Within rev-vdW-DF2, PtSiCSn in R3m (at 8 GPa) (remark: without LO-TO splitting) is found to have a highest zone-center phonon of 798 cm⁻¹. Within PBE+D3(BJ), hexagonal AlBNAs in P$\bar{6}$m2 (remark: without LO-TO splitting) is found to have a highest zone-center phonon of 947 cm⁻¹. Within PET-OMAD-S (machine-learned potential), Si-XII ([0001] axis strained uniaxially by -0.5%) (remark: without LO-TO splitting) is found to have a highest zone-center phonon of 484 cm⁻¹. As measured, unstrained Si (diamond cubic, Fd-3m) has a highest zone-centre phonon of 520 cm⁻¹ (single crystal, micro-Raman). orthorhombic WMo in Cmme ((010) plane strained biaxially by -1%) was studied in EAM (force field) (remark: without LO-TO splitting), where its highest zone-center phonon equals 282 cm⁻¹. Within MACE-MPA-0 (machine-learned potential), rhombohedral Ti$_{2}$Si$_{3}$C$_{3}$Sn$_{2}$ in R3m (remark: without LO-TO splitting) is found to have a highest zone-center phonon of 769 cm⁻¹. Within SevenNet-l3i5 (machine-learned potential), orthorhombic Ba$_{2}$SrTi$_{3}$O$_{9}$ in Cmmm (remark: without LO-TO splitting) is found to have a highest zone-center phonon of 704 cm⁻¹. zinc-blende ZnTe ((001) plane strained biaxially by +2.4%) was studied in SevenNet-0 (machine-learned potential) (remark: without LO-TO splitting), where its highest zone-center phonon equals 151 cm⁻¹. When unstrained ZnTe (zinc blende, F-43m) is measured, the highest zone-centre phonon is 177 cm⁻¹ (single crystal, 300 K, off-resonance Raman). Within DFT-r2SCAN, wurtzite GaAs in P6$_{3}$mc ([1$\bar{1}$00] axis strained uniaxially by -2.4%) (remark: without LO-TO splitting) is found to have a highest zone-center phonon of 278 cm⁻¹. Experiment gives GaAs (P63mc) a highest zone-centre phonon of 267 cm⁻¹ (nanostructure, Raman scattering at room temperature). Within DFT-r2SCAN, tetragonal MoSiAs in P4/nmm (lattice fixed to that of NbSiAs) (remark: without LO-TO splitting) is found to have a highest zone-center phonon of 421 cm⁻¹. orthorhombic Ti$_{2}$PtNiSi$_{2}$ in Pmn2$_{1}$ was studied in SevenNet-l3i5 (machine-learned potential) (remark: without LO-TO splitting), where its highest zone-center phonon equals 413 cm⁻¹. cubic spinel CdIn$_{2}$O$_{4}$ was studied in DFT-PBE (remark: without LO-TO splitting), where its highest zone-center phonon equals 563 cm⁻¹. Within PET-OMat-S (machine-learned potential), Hf2GeSiO8 in P-4m2 (remark: without LO-TO splitting) is found to have a highest zone-center phonon of 1064 cm⁻¹.